Calculated properties

Q: What does AM05 give for tetragonal intermetallic WMnFeGa [P-42m, no. 111]?
A: The density of states within about 0.4 eV of the Fermi level is 0.555 states/eV per atom and the energy relative to the F-43m order is 32.97 meV/atom.

Q: What does r2SCAN give for tetragonal Ge3O8Zr [P-42m, no. 111] (lattice parameters set to Hf3ZrO8 values)?
A: The computed band gap is 0.31 eV.

Q: What does MACE-MPA-0 (machine-learned potential) give for rhombohedral BaPtGe2 (barium platinum germanide) [R-3m, no. 166]?
A: The formation energy is -0.71 eV per atom.

Task: estimate the PBEsol result for rhombohedral Mg4HgTe5 (magnesium mercury telluride) [R-3m, no. 166].
Answer: density of states within about 0.2 eV of the Fermi level 0.240 states/eV per atom

Task: estimate the rev-vdW-DF2 result for orthorhombic intermetallic PdAg [Pmmn, no. 59].
Answer: bulk modulus 136 GPa

Task: estimate the PBEsol result for tetragonal Bi2OSr5Te [P4/mmm, no. 123].
Answer: hole mass (harmonic mean over directions) 0.157 m_e, shear modulus (Hill average) 24.46 GPa, Young's modulus (Hill average) 60.77 GPa, elastic constant C11 80.57 GPa and elastic constant C12 21.04 GPa

Task: estimate the WC result for γ''-NbNi3 [I4/mmm].
Answer: density of states within about 0.2 eV of the Fermi level 0.420 states/eV per atom and mean Fermi velocity 4.006 10⁵ m/s

Q: What does r2SCAN give for rhombohedral Cd5S6SeZn2 [R3m, no. 160] (-3% uniaxial strain parallel to [0001])?
A: The mean transverse strain is 0.959 %.

Task: estimate the HISS+SOC result for orthorhombic NbV2Ge (niobium vanadium germanide) [Ama2, no. 40].
Answer: density of states within about 0.2 eV of the Fermi level 0.595 states/eV per atom

Task: estimate the vdW-DF-cx result for monoclinic intermetallic TiNb4 [C2/m, no. 12].
Answer: density of states within about 0.2 eV of the Fermi level 1.461 states/eV per atom

Task: estimate the LDA result for hexagonal Fe3Se4 (iron selenide) [P6_3/m, no. 176] (lattice parameters set to Ti3Se4 values).
Answer: density of states within about 0.4 eV of the Fermi level 1.123 states/eV per atom, spin polarisation near the Fermi level -28.14 % and largest spin moment on one atom 1.602 μB
Measurements on unstrained Fe3Se4 (monoclinic Cr3S4 type, C2/m) find an ordered moment of 2.89 μB (powder, for Fe, 4.2 K, neutron diffraction).

Q: What does EAM (force field) give for Co4AgCu [Amm2]?
A: The volume is 12.4 Å³ per atom.

Task: estimate the PBEsol result for hexagonal intermetallic Ba5Mg [P-62m, no. 189] (remark: without LO-TO splitting).
Answer: highest zone-center phonon frequency 112 cm⁻¹

Q: What does r2SCAN give for wurtzite MgTe [P6_3mc, no. 186] (applied [1-100]–[11-20] shear of +1.8%)?
A: The mean electron effective mass is 0.19 electron masses.

Q: What does HSE06 give for tetragonal V4CrSe4 (vanadium chromium selenide) [I4/m, no. 87]?
A: The computed smallest direct gap is 1.026 eV.

Task: estimate the rev-vdW-DF2 result for SeO3 [P-421c] (at 4 GPa).
Answer: computed smallest direct gap 2.115 eV

Task: estimate the OFR2 result for HfIr5Cd4 [P4/mmm].
Answer: volume 16.5 Å³ per atom

Q: What does PET-OMat-S (machine-learned potential) give for rhombohedral Pb2CdSnTe4 (lead cadmium tin telluride) [R3m, no. 160]?
A: The shear modulus (Hill average) is 9.90 GPa, the Young's modulus (Hill average) is 26.73 GPa, the elastic constant C11 is 46.71 GPa, the elastic constant C12 is 28.83 GPa, the elastic constant C13 is 21.00 GPa and the elastic constant C33 is 37.51 GPa.

Q: What does LDA give for La2NiSnO6 [P4/mmm] (at 1.5 GPa)?
A: The net magnetic moment is 0.06 μB per atom.

Task: estimate the r2SCAN result for trigonal LaO12Sb2Sn2Y [P31m, no. 157] (+2.25% (0001) biaxial strain, out-of-plane dimension fixed).
Answer: energy relative to the unstrained cell 15.47 meV/atom and mean in-plane stress, positive in tension 7.987 GPa

Q: What does PBEsol+SOC give for tetragonal ScRh5Sb (scandium rhodium antimonide) [P4/mmm, no. 123]?
A: The volume is 16.0 Å³ per atom.

Task: estimate the r2SCAN result for orthorhombic intermetallic TiZr7 [Immm, no. 71] (lattice parameters set to ScZr7 values).
Answer: density of states within about 0.2 eV of the Fermi level 1.082 states/eV per atom

Task: estimate the v2-sregTM result for orthorhombic intermetallic MnCo3Pd [Imm2, no. 44].
Answer: computed band gap 0.00 eV

Q: What does r2SCAN+D3(BJ) give for TaNbSe [I4mm]?
A: The formation energy is -0.60 eV per atom.

Q: What does PBEsol give for Li2Al [Immm]?
A: The volume is 15.8 Å³ per atom.

Task: estimate the rVV10 result for monoclinic ClOSc [C2/m, no. 12].
Answer: volume 18.2 Å³ per atom

Task: estimate the HSE06 result for orthorhombic BeCd3Se2Te2 [Pmm2, no. 25].
Answer: computed smallest direct gap 1.605 eV

Task: estimate the r2SCAN result for rhombohedral GePt4Te5 [R-3m, no. 166].
Answer: bulk modulus 105 GPa

Q: What does WC give for trigonal BaTiSe3 (barium titanium selenide) [P3m1, no. 156] (applied [0001]–[11-20] shear of +4.5%)?
A: The energy relative to the unstrained cell is 4.785 meV/atom and the shear stress is 1.293 GPa.

Q: What does RPA@r2SCAN give for tetragonal BeMgO2 (beryllium magnesium oxide) [I-42d, no. 122] (remark: doubtful: it includes the strain energy of another functional's geometry)?
A: The formation energy is -2.92 eV per atom.

Task: estimate the PBEsol result for Mn2Fe4SiGe [P4/mmm].
Answer: lowest optical phonon at the zone centre (negative if imaginary) 157.0 cm⁻¹

Task: estimate the PBEsol result for rhombohedral Al5As6In2Sb [R3m, no. 160] (-0.75% uniaxial strain parallel to [1-100]).
Answer: volume 25.1 Å³ per atom